PET-OMat-S (machine-learned potential) run on tetragonal Pb9SnBi2 [No. 123] finished: atomic volume = 31.9 Å3/atom
PET-OMAD-S+D3(BJ) (machine-learned potential) run on Al3B4P5As2 [Imm2], +0.75% biaxial strain in the (010) plane finished: atomic volume = 15.4 Å3/atom
r²SCAN+D3(BJ) run on NaCl-type ZnS, -0.8% isotropic strain within the (001) plane finished: atomic volume = 15.8 Å3/atom; vs lab value: unstrained ZnS (8-layer polytype, P63mc): volume 19.71 Å³/atom (diffraction)
rVV10 run on TiNbSe2Te2 [P3m1] finished: atomic volume = 25.3 Å3/atom
HSE run on tetragonal ordered LiBr0.5I0.5 [No. 123] finished: atomic volume = 23.8 Å3/atom
spline MEAM (force field) run on bcc Mo, [001] axis strained uniaxially by -2.4% finished: atomic volume = 15.7 Å3/atom; vs lab value: unstrained Mo (Im-3m): volume 15.58 Å³/atom (diffraction)
r²SCAN run on monoclinic Ag2HgGeSSe3 [No. 8] finished: atomic volume = 25.6 Å3/atom
GGA-PBEsol run on GeSi12C [R3m], +0.5% biaxial strain in the (0001) plane finished: atomic volume = 19.0 Å3/atom
DFT-LDA run on PbRu2S6 [P-31m], at 6 GPa finished: atomic volume = 17.0 Å3/atom
BEEF-vdW run on tetragonal AgAlPbTe4 [No. 82] finished: atomic volume = 36.5 Å3/atom
GFN1-xTB (tight binding) run on monoclinic Ga4N3P [No. 8] finished: atomic volume = 15.4 Å3/atom
HSE run on monoclinic RhCu4Al5 [No. 12], +3% isotropic strain within the (010) plane finished: atomic volume = 14.7 Å3/atom